ordered Zr₀.₅Ti₀.₅O₂ (Pmn2₁, orthorhombic), uniaxially strained by +2% along [100]
functional: PBE
calculated smallest direct gap: 3.313 eV
measured: unstrained Zr0.5Ti0.5O2 (alloy, Pbcn): band gap = 3.65 eV (diffuse reflectance at room temperature)